[rev-vdW-DF2] rock-salt KCl: V/N = 30.7 Å3/atom; vs experiment: volume = 30.94 Å³/atom (diffraction)